When YbLuO3 [R3c] is calculated with HSE06, the theoretical band gap is 4.96 eV.

When LiVO2F2 [P2/c] is calculated with r2SCAN+U, the density is 3.35 g/cm³ and the energy above competing phases is 36 meV/atom.

When BaSi3P2S4 [P21] is calculated with HSE06, the theoretical band gap is 2.22 eV.

We ran HSE06 on RbAuSe2 [Pmmm] and found that its magnetic moment is 0.00 μB per atom.

We ran r2SCAN+U on KPdCrF6 [R3] and found that its magnetic moment is 0.56 μB per atom.

When ScInF6 [I4/m] is calculated with r2SCAN0, the theoretical band gap is 9.79 eV.

We ran r2SCAN+rVV10 on Mn3Pt2Te6I2 [P-3m1] (remark: the magnetic order is undecided) and found that its largest atomic moment is 4.54 μB, its magnetisation is 0.15 T and its lead of parallel spins over the best other order is -221 meV per magnetic atom.

When hexagonal Laves phase GdRe2 is calculated with r²SCAN, the magnetic moment is 2.32 μB per atom.

When NaCuNb2S4 [P3m1] is calculated with r2SCANh, the theoretical band gap is 0.65 eV.

We ran r²SCAN on TeOF2 [P21] and found that its volume is 15.3 Å³ per atom. As measured, TeOF2 (P21) has a volume of 15.07 Å³/atom (diffraction).

We ran r²SCAN on Tl3U4O12 [Im-3m] and found that its formation energy is -2.85 eV per atom.

We ran r2SCAN+rVV10 on NH4FeSe2 [C2/m] and found that its magnetic moment is 0.00 μB per atom.

When tetragonal palladous oxide is calculated with PBE, the density is 7.88 g/cm³, the energy above competing phases is -116 meV/atom, the cohesive energy is 3.87 eV/atom and the states at Fermi level is 0.26 per eV per atom. Measurements on it find a density of 8.3 g/cm³ and a cohesive energy of 741 kJ/mol (heats of formation).

When Na2SnS3 [Cc] is calculated with r²SCAN, the density is 2.94 g/cm³ and the cohesive energy is 3.35 eV/atom. Experiment gives Na2SnS3 (α (low-temperature), monoclinic, C2/c) a density of 3.39 g/cm³ (experimental density).

We ran r²SCAN on IrAsP [P21/c] and found that its formation energy is -0.72 eV per atom.

We ran PBE on V2IrB6 [P-6m2] and found that its density is 7.68 g/cm³, its energy above competing phases is 63 meV/atom, its cohesive energy is 6.66 eV/atom and its states at Fermi level is 0.28 per eV per atom.